gallium(III) nitride (GaN), -2% biaxial strain in the (0001) plane / PBE / strain energy E_s 13.43 meV per atom / average in-plane stress (tensile positive) -8.694 GPa
HfTiSi (R3m) / PBE (remark: doubtful: it includes the strain energy of another functional's geometry) / formation energy -0.20 eV/atom
B1 barium selenide, -1% biaxial strain in the (001) plane / HSE06@PBE / calculated E_gap 2.67 eV [observed: unstrained BaSe (Fm-3m): band gap 3.6 eV]
CsCl-type CoGa / r²SCAN / c44 124.9 GPa / directionally averaged bare plasma frequency 4.068 eV / direction-averaged resistivity scaling figure of merit (ρ_0λ) 15.78 10⁻¹⁶ Ω m² / Poisson's ratio (Hill) 0.319 / polycrystalline longitudinal sound velocity 5.813 km s⁻¹ / polycrystalline shear wave velocity 2.995 km s⁻¹
Al4P3N (P-43m, #215) / PBEsol / cell volume per atom 17.4 Å^3/atom
LiInO2 (I41/amd) / r2SCAN+rVV10 / cell volume per atom 10.8 Å^3/atom
rock-salt ScAs (Fm-3m) / r²SCAN / cell volume per atom 20.5 Å^3/atom [observed: volume 20.39 Å³/atom (diffraction)]
Sc2GaAlN4 (R3m) / PET-MAD-S 1.6 (machine-learned potential) / shear modulus (VRH average) 145.7 GPa / modulus of elasticity (Hill average) 360.6 GPa / c11 458.0 GPa / c12 135.7 GPa / c13 91.38 GPa / c33 506.2 GPa
AsAlNP (Pmm2, #25) / PBEsol / formation energy -0.14 eV/atom
TaMo (Pm-3m, #221) / PBE / c44 62.19 GPa / Poisson's ratio (Hill) 0.346 / polycrystalline longitudinal sound velocity 4.947 km s⁻¹ / polycrystalline shear wave velocity 2.400 km s⁻¹ / Debye temperature from elastic constants 313.7 K
TaMo2 (I4/mmm) / r²SCAN / formation energy -0.18 eV/atom
TiTaCN (P4/mmm, #123) / PBEsol (remark: without LO-TO splitting) / highest-frequency Γ mode without LO–TO splitting 625 1/cm